At the MS2 level, Cd3Pb3S5Se (P3m1, trigonal) (remark: doubtful: it includes the strain energy of another functional's geometry) shows an E_f of -0.46 eV/atom.

According to CHGNet 0.3.0 (machine-learned potential), Cd6S3Se2Te (P4/mmm) (at 2 GPa) has an average volume per atom of 23.1 Å^3/atom.

According to PET-OMAD-S (machine-learned potential), Ga3PNSb (P3m1, trigonal) has an average volume per atom of 19.4 Å^3/atom.

At the PBE level, ErFeNiSn3 (I4/mmm) shows an average volume per atom of 21.3 Å^3/atom.

According to GFN1-xTB (tight binding), Pb4SnSe5 (I4/mmm, tetragonal) (+1.6% (001) biaxial strain) has an energy difference ΔE with respect to the unstrained lattice of 11.37 meV/atom and an average in-plane stress (tensile positive) of 4.328 GPa.

At the LDA level, Ga3AlAs4 (Pm) (+4.5% shear strain between [001] and [100]) shows a hole conductivity effective mass (directional harmonic mean) of 0.137 m₀, an energy difference ΔE with respect to the unstrained lattice of 4.875 meV/atom and a shear component of the stress tensor of 1.562 GPa.

At the PBE level, Pt2PdTiSi4 (Pm) (on the lattice of Pt2PdNiSi4) shows an average nearest-neighbor distance ⟨d_NN⟩ of 2.435 Å and an average Ti-site bond length (10 nearest neighbors) of 2.641 Å.

At the PET-OMAD-S (machine-learned potential) level, zinc-blende indium arsenide (under uniaxial strain of -1% in the [001] direction) shows an average volume per atom of 28.2 Å^3/atom. Experimentally, unstrained InAs (F-43m) has a volume of 27.79 Å³/atom (diffraction).

According to PET-OMAD-S (machine-learned potential), Na3HF2 (C2/m) (+0.8% uniaxial strain along [100]) has an average volume per atom of 12.9 Å^3/atom.

At the PBE+D3(BJ) level, Bi4S3Te3 (Immm, orthorhombic) (at a pressure of 2 GPa) shows a calculated bandgap energy of 0.00 eV. Measurements on Bi2Te1.5S1.5 (alloy, R-3m) at ambient pressure find a band gap of 0.2 eV (ARPES at 10-80 K).

At the PBEsol level, silica (SiO2) (P6_322, hexagonal) (-1.2% (0001) biaxial strain) shows a hole conductivity effective mass (directional harmonic mean) of 1.681 m₀, an energy difference ΔE with respect to the unstrained lattice of 0.972 meV/atom and an average in-plane stress (tensile positive) of -0.705 GPa.

At the MACE-MPA-0 (machine-learned potential) level, Mn2Co3Ni3 (P-4m2, tetragonal) (under uniaxial strain of +1% in the [001] direction) shows an energy difference ΔE with respect to the unstrained lattice of 0.643 meV/atom and a σ (uniaxial, tension positive) of 1.841 GPa.